vdW-DF2 predicts that Ta₅Si [R-3m] has a density of electronic states g(E) within roughly 0.2 eV on either side of the Fermi level of 0.832 states/eV per atom.

LDA predicts that Cd₃HgSeS₂Te [Cm] has a ΔE_f of -0.47 eV atom⁻¹.

MACE-MPA-0 (machine-learned potential) gives Ba₂RuAlO₆ [Fm-3m] (remark: not the ground state) a minimum optical phonon frequency ω_min at the Γ point (imaginary modes negative) of 126.3 cm-1.

r²SCAN+rVV10 gives ZrMoSe₄ [Pmmn] (remark: without LO-TO splitting) a maximum zone-center phonon frequency (no LO-TO splitting) of 292 cm-1.

rVV10 predicts that rhombohedral Bi₂Se₃ [R-3m] (-4.5% uniaxial strain along [0001]) (remark: without LO-TO splitting) has a maximum zone-center phonon frequency (no LO-TO splitting) of 168 cm-1. In the lab, unstrained Bi2Se3 (R-3m) shows a highest zone-centre phonon of 174.5 cm⁻¹ (single crystal, Raman scattering).

r²SCANh predicts that RaSrMgMoO₆ [F-43m] has a cell volume per atom of 13.1 A^3/atom.

SOGGA gives Sc₂NiAg [P4/mmm] a cell volume per atom of 17.2 A^3/atom.

SevenNet-0+D3(BJ) (machine-learned potential) gives Li₂CdSiSeSTe₂ [Cm] a ΔE_f of -0.71 eV atom⁻¹.

rev-vdW-DF2 predicts that TaNb₂Mo₅ [I4/mmm] (-0.5% biaxial strain in the (001) plane) has a calculated band-gap energy of 0.00 eV.

DD-RSH-CAM predicts that NbOCl₂Br [C2/m] has a calculated band-gap energy of 4.05 eV.

r2SCAN gives HfMo [Cmm2] a density of electronic states g(E) within roughly 0.2 eV on either side of the Fermi level of 1.032 states/eV per atom, a free-carrier plasma energy averaged over all directions of 4.822 eV and a ⟨ρλ⟩ (orientational average) of 9.300 10⁻¹⁶ Ω m².

r2SCAN predicts that Cs₂PbBrCl₂I [Imm2] (remark: doubtful: the cell and its end members may not have kept one structure) has an E_mix (ref. Cs₂PbBr₃I and Cs₂PbCl₃I, both I4mm) of 9.268 meV/atom.

r²SCANh gives Li2HgSnSSe3 [Cm] a calculated minimum direct band gap of 1.887 eV.

r2SCAN gives BaAu₂O₂ [I4₁/amd] (remark: without LO-TO splitting) a maximum zone-center phonon frequency (no LO-TO splitting) of 538 cm-1.

PET-OMat-S (machine-learned potential) predicts that Nd₃SrN [Pm-3m] has a ΔE_f of -0.35 eV atom⁻¹.

r2SCAN predicts that BeCu₂SnSeS₃ [P1] (at 10 GPa) has a minimum optical phonon frequency ω_min at the Γ point (imaginary modes negative) of 65.14 cm-1.